Simulation summary

Formula	Space group	Case	Method	Remark	Result	measured
monoclinic Cs<sub>3</sub>KCd<sub>2</sub>Pb<sub>2</sub>	Pm, monoclinic	-	DFT-r2SCAN	-	number of 6s electrons per lead atom in filled states 1.8; centre of gravity of the occupied Pb 6s states with respect to the top of the valence band -7.84 eV; number of 6p electrons per lead atom in filled states 3.9; centre of gravity of the occupied Pb 6p states with respect to the top of the valence band -0.85 eV	-
orthorhombic GdNiIn<sub>2</sub>	Cmcm, orthorhombic	155Gd Mössbauer spectroscopy	DFT-r2SCAN	-	Gd Mössbauer isomer shift with respect to a source in SmPd<sub>3</sub> 0.45 mm/s; nuclear quadrupole coupling constant of gadolinium 4.28 mm/s; electric field gradient V<sub>zz</sub> at Gd 9.73 ×10²¹ V/m²; Gd quadrupolar asymmetry parameter η<sub>Q</sub> 0.82	-
rhombohedral RbNbF<sub>6</sub>	R-3, rhombohedral	-	DFT-r2SCAN	-	E<sub>hull</sub> 0.0 meV per atom; cohesive energy per atom 4.97 eV per atom; density ρ 3.75 g/cc	-
triclinic NiP<sub>2</sub>TeO<sub>8</sub>	P-1, triclinic	-	r2SCAN+U	-	average volume of nickel atoms by Bader partitioning 11.3 Å³; average volume of phosphorus atoms by Bader partitioning 2.9 Å³; average volume of tellurium atoms by Bader partitioning 15.6 Å³; average volume of oxygen atoms by Bader partitioning 15.8 Å³	-
trigonal LiLaMg<sub>2</sub>Ge<sub>2</sub>	P-3m1, trigonal	-	DFT-r2SCAN	-	Mg quadrupolar asymmetry parameter η<sub>Q</sub> 0.00; abs(C<sub>Q</sub>) for Mg 2.75 MHz; highest ν<sub>NQR</sub>(Mg) 0.825 MHz; electric field gradient V<sub>zz</sub> at Ge 1.97 ×10²¹ V/m²; Ge quadrupolar asymmetry parameter η<sub>Q</sub> 0.00; abs(C<sub>Q</sub>) for Ge 9.35 MHz	-
tetragonal ordered CaIn<sub>0.5</sub>Ga<sub>0.5</sub>	P4/mmm, tetragonal	-	DFT-r2SCAN	-	Im ε<sub>inter</sub> at ħω = 3 eV 8.6; Im ε<sub>inter</sub> at ħω = 5 eV 4.2	-
Ba2SmNbO6	Fm-3m	-	DFT-HSE06	4f levels left out	calculated minimum direct energy gap 4.47 eV	-
trigonal CaPt<sub>2</sub>ZnSi<sub>2</sub>	P-3m1, trigonal	-	DFT-r2SCAN	-	density of electronic states at ε<sub>F</sub> 0.28 per eV per atom	-
Ca2AlO3Cl	P4/nmm	-	r2SCAN+rVV10	-	m<sub>h</sub>* (ab plane) 0.86 m_0	-
Au8In2Ga	Immm	-	DFT-r2SCAN	-	number of 5d electrons per gold atom in filled states 9.7; occupied Au 5d band center relative to the Fermi level -4.76 eV; number of 5s electrons per indium atom in filled states 1.3; occupied In 5s band center relative to the Fermi level -6.36 eV; number of 5p electrons per indium atom in filled states 2.4; occupied In 5p band center relative to the Fermi level -4.03 eV	-
Au3InSb	Cmcm	-	DFT-r2SCAN	-	atomic volume 23.7 A^3/atom	-
rhombohedral InZr<sub>4</sub>Se<sub>8</sub>	R-3m, rhombohedral	-	r2SCAN+rVV10	-	density of electronic states at ε<sub>F</sub> 0.32 per eV per atom	-
hexagonal BaZn<sub>2</sub>Ga<sub>3</sub>	P6/mmm, hexagonal	-	DFT-r2SCAN	-	number of 5p electrons per barium atom in filled states 6.0; occupied Ba 5p band center relative to the Fermi level -13.75 eV; number of 3d electrons per zinc atom in filled states 10; occupied Zn 3d band center relative to the Fermi level -7.81 eV; number of 4s electrons per gallium atom in filled states 1.4; occupied Ga 4s band center relative to the Fermi level -6.12 eV	-
C6H4O2NCl	P-1	-	r2SCAN+rVV10 shifted to the HSE06 gap	-	photon energy hν at the 1 per micron onset of direct absorption 4.52 eV; calculated onset–gap separation (E<sub>onset</sub> − E<sub>gap</sub>) 0.07 eV; photon energy hν at the 10 per micron onset of direct absorption 4.55 eV; direct optical absorption coefficient α at λ = 589 nm 0.00 per μm; ideal PCE at 0.5 μm absorber thickness (direct transitions only) 0.0 %	-
orthorhombic Pd<sub>14</sub>AgTe	Amm2, orthorhombic	-	DFT-r2SCAN	-	ρλ product along the least favorable axis 18.7 ×10⁻¹⁶ Ω m²; degree of transport spin polarisation -9 %	-
monoclinic C<sub>16</sub>H<sub>12</sub>K<sub>2</sub>O<sub>6</sub>	P2<sub>1</sub>/c, monoclinic	-	r2SCAN+rVV10	-	E<sub>f</sub> -0.47 eV per atom	-
orthorhombic YMg<sub>2</sub>Ag	Cmcm, orthorhombic	-	DFT-r2SCAN	-	hyperbolic bandwidth 0.00 eV; mean imaginary part of the interband dielectric function from 800 to 2500 nm 41	-
trigonal Li<sub>2</sub>Pd<sub>3</sub>Ge	P-3m1, trigonal	-	DFT-r2SCAN	-	density of electronic states at ε<sub>F</sub> 0.54 per eV per atom	-
hexagonal Au<sub>2</sub>Ga<sub>2</sub>Sn	P6<sub>3</sub>/mmc, hexagonal	-	DFT-r2SCAN	-	number of 5s electrons per tin atom in filled states 1.6; occupied Sn 5s band center relative to the Fermi level -7.19 eV; number of 5p electrons per tin atom in filled states 2.6; occupied Sn 5p band center relative to the Fermi level -3.63 eV	-
trigonal KScMo<sub>2</sub>O<sub>8</sub>	P-3m1, trigonal	-	DFT-HSE06	-	calculated electronic band gap 5.19 eV	-
orthorhombic AgZn	Cmmm, orthorhombic	-	DFT-r2SCAN	-	Re ε<sub>r</sub> at 633 nm wavelength -12; imaginary dielectric function ε<sub>2</sub>(633 nm) 8.7	-
Y2Ni4InSi3	P-4m2	-	DFT-r2SCAN	-	ρλ product along the least favorable axis 19.6 ×10⁻¹⁶ Ω m²	-
tetragonal SrVO<sub>3</sub>	P4/mbm, tetragonal	-	r2SCAN+U	-	shear modulus G 109 GPa; modulus of elasticity in tension 273 GPa; Poisson's ratio σ 0.25; density ρ 5.39 g/cc; K 178 GPa; universal anisotropic index 0.06	SrVO3 (Pm-3m): shear modulus = 90 GPa, Young's modulus = 224 GPa
triclinic C<sub>4</sub>H<sub>5</sub>N<sub>3</sub>S	P-1, triclinic	-	r2SCAN+rVV10	-	electron effective mass at 19° from the b axis 0.97 m_0; electron mass 21° off the [10−1] direction 3.7 m_0; electron mass 11° off the [101] direction 8.4 m_0	-